With PET-OMat-S (machine-learned potential), we obtain for orthorhombic Al2Ga2SbAs3 (Cmm2, No. 35) a speed of sound (longitudinal, polycrystalline) of 4.881 km/s, a polycrystalline transverse sound velocity of 2.860 km/s and a Debye temperature (elastic) of 321.8 K.
As measured, InP (F-43m) has a longitudinal speed of sound of 5.13 km/s (zincblende, 300 K), a transverse speed of sound of 3.103 km/s (zincblende, 300 K, one of two shear modes) and a Debye temperature of 425 K. Calculations on zinc blende indium monophosphide (F-43m, No. 216) with SevenNet-0 (machine-learned potential) yield a speed of sound (longitudinal, polycrystalline) of 4.668 km/s, a polycrystalline transverse sound velocity of 2.603 km/s and a Debye temperature (elastic) of 289.7 K.
Calculations on VFeBi (F-43m) with DFT-PBEsol yield a speed of sound (longitudinal, polycrystalline) of 4.321 km/s, a polycrystalline transverse sound velocity of 1.664 km/s and a Debye temperature (elastic) of 219.6 K.
In experiments on Ge (Fd-3m), the longitudinal speed of sound is 5.5 km/s (single crystal), the transverse speed of sound is 3.1 km/s (293 K) and the Debye temperature is 374 K. Calculations on diamond-cubic germanium (Fd-3m, No. 227) with Tersoff (force field) yield a speed of sound (longitudinal, polycrystalline) of 5.361 km/s, a polycrystalline transverse sound velocity of 3.300 km/s and a Debye temperature (elastic) of 383.3 K.
With MACE-MPA-0 (machine-learned potential), we obtain for AlIn2Ga3Sb6 (P31m) a speed of sound (longitudinal, polycrystalline) of 3.855 km/s, a polycrystalline transverse sound velocity of 2.100 km/s and a Debye temperature (elastic) of 220.2 K.
Calculations on tetragonal HfSnSi2O8 (I-4m2, No. 119) with DFT-PBE yield a speed of sound (longitudinal, polycrystalline) of 7.319 km/s, a polycrystalline transverse sound velocity of 3.947 km/s and a Debye temperature (elastic) of 589.5 K.
In experiments on CdSe (P63mc), the longitudinal speed of sound is 3.68 km/s (polycrystal, 295 K, ultrasonic pulse-echo), the transverse speed of sound is 1.54 km/s (300 K) and the Debye temperature is 180 K. Calculations on cubic cadmium(II) selenide (F-43m, No. 216) with DFT-PBE yield a speed of sound (longitudinal, polycrystalline) of 3.494 km/s, a polycrystalline transverse sound velocity of 1.674 km/s and a Debye temperature (elastic) of 180.7 K.
With MACE-MPA-0 (machine-learned potential), we obtain for monoclinic In2Al2SbPAs2 (Pm, No. 6) a speed of sound (longitudinal, polycrystalline) of 4.590 km/s, a polycrystalline transverse sound velocity of 2.400 km/s and a Debye temperature (elastic) of 267.2 K.
Calculations on monoclinic Cd6Te3SSe2 (Cm, No. 8) with DFT-PBE yield a speed of sound (longitudinal, polycrystalline) of 3.304 km/s, a polycrystalline transverse sound velocity of 1.613 km/s and a Debye temperature (elastic) of 169.6 K.
In the lab, AlP (F-43m) shows a Debye temperature of 687 K (300 K). Calculations on zinc-blende AlP (F-43m) with PET-MAD-S 1.6+D3(BJ) (machine-learned potential) yield a speed of sound (longitudinal, polycrystalline) of 7.846 km/s, a polycrystalline transverse sound velocity of 4.503 km/s and a Debye temperature (elastic) of 546.4 K.
With SevenNet-0 (machine-learned potential), we obtain for tetragonal InGaAl2Sb4 (I-42m, No. 121) a speed of sound (longitudinal, polycrystalline) of 3.623 km/s, a polycrystalline transverse sound velocity of 1.752 km/s and a Debye temperature (elastic) of 185.2 K.
In the lab, GaAs (F-43m) shows a longitudinal speed of sound of 5.2 km/s (293 K), a transverse speed of sound of 3.35 km/s (300 K) and a Debye temperature of 355 K (zincblende). With PBE+D3(BJ), we obtain for zinc blende gallium monoarsenide a speed of sound (longitudinal, polycrystalline) of 4.829 km/s, a polycrystalline transverse sound velocity of 2.794 km/s and a Debye temperature (elastic) of 324.0 K.
Calculations on cubic Cu3AgBr4 (P-43m, No. 215) with AM05 yield a speed of sound (longitudinal, polycrystalline) of 3.046 km/s, a polycrystalline transverse sound velocity of 0.959 km/s and a Debye temperature (elastic) of 112.1 K.
In the lab, Si (Fd-3m) shows a longitudinal speed of sound of 9050 m/s (average value), a transverse speed of sound of 5.84 km/s and a Debye temperature of 640 K. With Tersoff (force field), we obtain for elemental silicon-I a speed of sound (longitudinal, polycrystalline) of 8.462 km/s, a polycrystalline transverse sound velocity of 4.712 km/s and a Debye temperature (elastic) of 575.1 K.
Measurements on Cu2O (Pn-3m) find a longitudinal speed of sound of 4.5 km/s (single crystal) and a Debye temperature of 188 K (cuprite, 298 K). With MACE-MPA-0 (machine-learned potential), we obtain for cuprite dicopper oxide a speed of sound (longitudinal, polycrystalline) of 4.589 km/s, a polycrystalline transverse sound velocity of 1.196 km/s and a Debye temperature (elastic) of 172.1 K.
With DFT-PBEsol, we obtain for CsRb3H4 (Pm-3m) a speed of sound (longitudinal, polycrystalline) of 2.796 km/s, a polycrystalline transverse sound velocity of 1.695 km/s and a Debye temperature (elastic) of 184.9 K.
Calculations on rhombohedral AlIn3SbAs3 (R3m, No. 160) with DFT-PBEsol yield a speed of sound (longitudinal, polycrystalline) of 4.043 km/s, a polycrystalline transverse sound velocity of 2.160 km/s and a Debye temperature (elastic) of 235.7 K.
Calculations on 3C-germanium carbide with DFT-PBE yield a speed of sound (longitudinal, polycrystalline) of 8.065 km/s, a polycrystalline transverse sound velocity of 5.057 km/s and a Debye temperature (elastic) of 718.2 K.
With GFN1-xTB (tight binding), we obtain for monoclinic Ga3Al3AsP5 (Cm, No. 8) a speed of sound (longitudinal, polycrystalline) of 5.784 km/s, a polycrystalline transverse sound velocity of 3.284 km/s and a Debye temperature (elastic) of 388.0 K.
Experimentally, CsCl (Pm-3m) has a longitudinal speed of sound of 2.82 km/s (CsCl type, 286 K, Hill average from single-crystal constants, ultrasonic pulse), a transverse speed of sound of 1.586 km/s (CsCl type, 298 K, Hill average from single-crystal constants, ultrasonic pulse) and a Debye temperature of 175 K. Calculations on cubic CsCl (caesium chloride) (Pm-3m, No. 221) with PET-MAD-S 1.6 (machine-learned potential) yield a speed of sound (longitudinal, polycrystalline) of 3.823 km/s, a polycrystalline transverse sound velocity of 2.448 km/s and a Debye temperature (elastic) of 243.7 K.
Measurements on ZnO (P63mc) find a longitudinal speed of sound of 6350 m/s. Measurements on ZnO (wurtzite, P63mc) find a transverse speed of sound of 2945 m/s and a Debye temperature of 416 K (extrapolated to 0 K). Calculations on cubic ZnO (zinc monoxide) (F-43m, No. 216) with vdW-DF yield a speed of sound (longitudinal, polycrystalline) of 6.264 km/s, a polycrystalline transverse sound velocity of 3.065 km/s and a Debye temperature (elastic) of 437.5 K.
Calculations on cubic VCoSi (F-43m, No. 216) with PET-OMat-S (machine-learned potential) yield a speed of sound (longitudinal, polycrystalline) of 7.434 km/s, a polycrystalline transverse sound velocity of 4.079 km/s and a Debye temperature (elastic) of 571.8 K.
When GaSb (F-43m) is measured, the longitudinal speed of sound is 4.3 km/s, the transverse speed of sound is 2.52 km/s and the Debye temperature is 266 K (zincblende, 300 K). Calculations on zinc blende gallium(III) antimonide with PBE+D3(BJ) (remark: doubtful) yield a speed of sound (longitudinal, polycrystalline) of 3.320 km/s, a polycrystalline transverse sound velocity of 1.216 km/s and a Debye temperature (elastic) of 133.5 K.
Calculations on cubic NaLiS (F-43m, No. 216) with PET-OMAD-S (machine-learned potential) yield a speed of sound (longitudinal, polycrystalline) of 5.784 km/s, a polycrystalline transverse sound velocity of 2.561 km/s and a Debye temperature (elastic) of 320.4 K.